{"compound": "Ru2NiGa3", "space_group": "#123", "method": "DFT (PBEsol)", "atomic volume [Å³/atom]": 12.9}
{"compound": "KCaSbI6", "space_group": "#149", "method": "hybrid DFT (HSE06)", "atomic volume [Å³/atom]": 47.1}
{"compound": "Sc4Pd2AuIn", "space_group": "R-3m", "method": "DFT (r2SCAN)", "atomic volume [Å³/atom]": 19.4}
{"compound": "cesium hexabromotungstate(IV) (Cs2WBr6)", "space_group": "#225", "method": "DFT (r2SCAN)", "atomic volume [Å³/atom]": 34.7, "experiment": "volume = 34.34 Å³/atom (diffraction)"}
{"compound": "MgAu7Al2", "space_group": "#139", "method": "DFT (r2SCAN)", "atomic volume [Å³/atom]": 18.0}
{"compound": "TiNiAl2", "space_group": "#156", "method": "DFT (r2SCAN)", "atomic volume [Å³/atom]": 14.4}
{"compound": "Ba2Ca2SbBiS", "space_group": "#107", "method": "MACE-MPA-0 (machine-learned potential)", "atomic volume [Å³/atom]": 36.6}
{"compound": "Ca3PdZn8", "space_group": "C2/m", "method": "DFT (r2SCAN)", "atomic volume [Å³/atom]": 18.1}
{"compound": "MgAuIn", "space_group": "#216", "method": "MACE-MPA-0 (machine-learned potential)", "atomic volume [Å³/atom]": 23.4}
{"compound": "CuIn2", "space_group": "#225", "method": "DFT (LDA)", "atomic volume [Å³/atom]": 19.7}
{"compound": "Ta2NbVO10", "space_group": "#115", "method": "DFT (PBEsol)", "atomic volume [Å³/atom]": 13.6}
{"compound": "MnNi3Te4", "space_group": "#215", "method": "MACE-MPA-0 (machine-learned potential)", "remark": "not the ground state", "atomic volume [Å³/atom]": 23.0}
{"compound": "Mg3Ag3Zn2", "space_group": "#71", "method": "DFT (PBEsol)", "atomic volume [Å³/atom]": 16.8}
{"compound": "PtAu", "space_group": "P63/mmc", "method": "DFT (r2SCAN)", "atomic volume [Å³/atom]": 16.3}
{"compound": "Hf4Ti2OsRu", "space_group": "P4/mmm", "method": "BEEF-vdW", "atomic volume [Å³/atom]": 18.6}
{"compound": "Sr3PbTe4", "space_group": "P4/mmm", "method": "DFT (r2SCAN)", "atomic volume [Å³/atom]": 37.1}
{"compound": "fcc cobalt", "method": "MEAM (force field)", "atomic volume [Å³/atom]": 11.1, "experiment": "volume = 11.13 Å³/atom (diffraction)"}
{"compound": "Ta5WMo6", "space_group": "#71", "method": "EAM (force field)", "atomic volume [Å³/atom]": 16.6}
{"compound": "NbIr2", "space_group": "#141", "method": "DFT (PBEsol)", "atomic volume [Å³/atom]": 15.0}
{"compound": "LaCo2SiN", "space_group": "#63", "method": "DFT (r2SCAN)", "atomic volume [Å³/atom]": 14.0}
{"compound": "KNO2", "space_group": "P21/c", "method": "DFT (r2SCAN)", "atomic volume [Å³/atom]": 17.6, "experiment": "KNO2 (Cm): volume = 18.41 Å³/atom (diffraction)"}
{"compound": "InGaSe3", "space_group": "#9", "method": "PET-OMAD-S (machine-learned potential)", "atomic volume [Å³/atom]": 26.4}
{"compound": "Cd4MgZn3S2Te6", "space_group": "#8", "method": "PET-OMat-S (machine-learned potential)", "atomic volume [Å³/atom]": 30.8}
{"compound": "K2FeRuS6", "space_group": "#160", "method": "DFT (r2SCAN)", "atomic volume [Å³/atom]": 22.1}